## K₂Mo₃O₁₀ [C2/c, no. 15]
r2SCAN results
remark: of the electrons alone, at long wavelengths
linear birefringence: 0.0871

## SrBi₂O₆ [P3̄1m, no. 162]
HSE06 results
ΔEf: -1.3 eV atom⁻¹

## C15 GdPt₂
r2SCAN+D4 results
spin magnetic moment of Gd: 7.10 μ_B

## HgCl [I4/mmm]
vdW-DF2 results
unit cell dimension a: 4.689 angstrom
cell parameter along the c axis: 11.353 angstrom
experiment: a = 4.478, c = 10.91 Å (calomel, 299 K, X-ray diffraction)

## Li2Mo2O5(SeO3)2 [Pmn21]
r2SCAN+rVV10 results
unit cell dimension a: 8.236 angstrom
b-axis length: 16.538 angstrom
cell parameter along the c axis: 19.079 angstrom

## wurtzite GaN [P63mc]
BEEF-vdW results
unit cell dimension a: 3.230 angstrom
cell parameter along the c axis: 5.266 angstrom
experiment: a = 3.18, c = 5.166 Å (300 K)

## sphalerite-type CuF
LAK results
magnetic moment per atom: 0.0 μ_B/atom

## clinopyroxene CaFeSi₂O₆
HSE06+D3 results
shear modulus (isotropic average): 56.4 GPa
Young's modulus of a randomly oriented polycrystal: 147 GPa
isotropic Poisson's ratio: 0.300
elastic stiffness coefficient c11: 223 GPa
elastic stiffness coefficient c12: 92.3 GPa
elastic stiffness coefficient c13: 70.7 GPa
experiment: shear modulus = 61.8 GPa (Brillouin scattering)